compound	symmetry	functional	ΔE_f [eV per atom]	measured
zirconium sulfide ZrS3	P21/m, #11	r2SCAN+rVV10	-1.44	formation enthalpy -619.8 kJ/mol, or -1.606 eV/atom (powder, assessed value from Chemical Thermodynamics of Zirconium)